First-principles data

(010)-oriented GeSi5 surface in P21/m, #11, film thickness: 3.9 Å, termination: H by SevenNet-0 (machine-learned potential) -> surface formation energy with respect to the bulk and H2 molecules 0.001 J m-2
Ir7Sc4Ge6 in Im-3m, #229 by OFR2 -> average DOS within approximately ±0.4 eV of the Fermi level 0.384 states/eV per atom
ordered Y2Si2.5Ge0.5 in C2/m, #12 by PET-OMAD-S (machine-learned potential) -> incompressibility 83 GPa
ordered Sr0.5Ca0.5AsP2 in P1, #1 by HSE06 hybrid DFT -> ΔEf -0.66 eV per atom
TaSiC2 in P-4m2, Zr substituting for Ta, 1 in 8 by r2SCAN meta-GGA -> average DOS within approximately ±0.4 eV of the Fermi level 0.240 states/eV per atom
Bi2BaO6 in P-31m, #162 by DFT-LDA -> calculated largest energy gap near the Fermi level 1.338 eV, calculated electronic gap between occupied and empty levels 1.338 eV; vs lab value: band gap 1.93 eV (PbSb2O6 type)
MgPd14In in P4/mmm, neutral H interstitial, 32-atom cell by MS-PBEl -> average DOS within approximately ±0.4 eV of the Fermi level 1.127 states/eV per atom
Zr5Ti3N8 in P2/m by r2SCAN meta-GGA -> cell parameter a 5.473 angstrom, lattice parameter b 3.159 angstrom, unit-cell edge length c 10.45 angstrom
Ti3VMn4 in P4/mmm, neutral Mn-on-V antisite, 32-atom cell, from the pure elements by DFT (PBEsol) -> ΔEf 0.59 eV
wolframite-type MgMoO4 in P2/c, Pd substituting for Mg, 1 in 4 by HSE06 hybrid DFT -> calculated largest energy gap near the Fermi level 2.131 eV, calculated electronic gap between occupied and empty levels 2.131 eV, net magnetic moment of the simulation cell (spin only) 2 μ_B, largest on-site spin moment 1.373 μ_B; vs lab value: MgMoO4 (C2/m): optical gap 4.97 eV (the energy at which the edge's Urbach tails converge, from 100 to 500 K, by optical absorption, on a single crystal)
RuFeBa3O8 in R3m, #160 by r2SCAN meta-GGA (remark: doubtful: the average over energy may be far from the value at the Fermi level itself, and can even change the other way) -> average DOS within approximately ±0.4 eV of the Fermi level 0.391 states/eV per atom
hexagonal Na3P in P63/mmc by DFT (PBEsol) -> cell volume per atom 23.0 Å^3/atom; vs lab value: volume 23.32 Å³/atom (165 K, diffraction)
(001)-oriented MoNb10 surface in C2/m, #12, film thickness 18.5 Å by DFT (PBEsol) -> specific surface energy 2.66 J m-2
Pt14FeTa in P4/mmm, #123, neutral nitrogen at an interstitial site (N_i), 32-atom supercell, referenced to the pure elements by r2SCAN meta-GGA -> ΔEf 2.67 eV
CrIr2Rh in Amm2, neutral Cr vacancy (site 1 of 2), 32-atom cell by r2SCAN meta-GGA -> mean outward NN displacement Δr around the defect -0.018 angstrom, maximum displacement of a host atom from its unrelaxed position 0.033 angstrom
Ir12VHf3 in P4/mmm, #123, gold at the iridium position (Au_Ir) (site 2 of 5), 1 of 24 replaced by PET-MAD-S 1.6 (machine-learned potential) -> energy of substitution 1.24 eV
(100)-oriented LiKS surface in P4/nmm, #129, film thickness 8.5 Å by r2SCAN meta-GGA -> valence band maximum below the vacuum level 4.06 eV
D022 NbAl3 in I4/mmm, Sc substituting for Nb, 20% Sc by r2SCAN+rVV10 -> average DOS within approximately ±0.4 eV of the Fermi level 0.276 states/eV per atom
(110)-oriented η-Mn3N2 surface, film thickness 5.9 Å by r2SCAN meta-GGA (remark: not the ground state) -> work function φ 3.57 eV
Pd3Pt3Mo, (0001) slab, ~9 Å thick, indexed on the ordered crystal's axes by r2SCAN meta-GGA -> average DOS within approximately ±0.2 eV of the Fermi level 0.809 states/eV per atom
HgCdMgS3 in P3m1, #156, copper at the mercury position (Cu_Hg) (site 2 of 2), 1 of 6 replaced by HSE06 hybrid DFT (remark: doubtful: the k-mesh, or the interpolation on it, may be too coarse) -> calculated largest energy gap near the Fermi level 1.429 eV, net magnetic moment of the simulation cell (spin only) 0.000 μ_B, largest on-site spin moment 0.000 μ_B
SnRhZrLi in F-43m, #216, cobalt at the rhodium position (Co_Rh), 1 of 8 replaced by vdW-DF-C09 (remark: doubtful: it includes the strain energy of another functional's geometry) -> energy of substitution 1.08 eV
(001)-oriented Cu4Ni3 surface in C2/m, #12, film thickness 10.4 Å by r2SCAN meta-GGA -> nearest-neighbor distance averaged over all atoms 2.384 angstrom, slab thickness between the outermost nuclei 9.752 angstrom, minimum interatomic distance 2.342 angstrom
(001)-oriented HgCs2F4 surface in I4/mmm, #139, film thickness 21.4 Å by DFT (PBEsol) -> electron affinity 3.00 eV